DFT results

Compound & Symmetry & Case & expt. & Method & Result \\
\hline
CrGa & Fd-3m, No. 227 & - & CrGa (R-3m): volume = 13.78 Å³/atom (diffraction) & DFT-HSE06 & cell volume per atom 15.8 Å^3/atom \\
Y2Pt2In & P4/mbm, No. 127 & +1.5% biaxial strain parallel to (001) & - & SevenNet-l3i5 (machine-learned potential) & cell volume per atom 22.8 Å^3/atom \\
CsAlAsH & P3m1, No. 156 & +2.4% biaxial strain parallel to (0001) & - & DFT (LDA) & m_e* 0.17 m_e \\
V2Sn3SSe9 & P3m1 & - & - & r²SCAN+rVV10 & formation enthalpy -0.56 eV/atom \\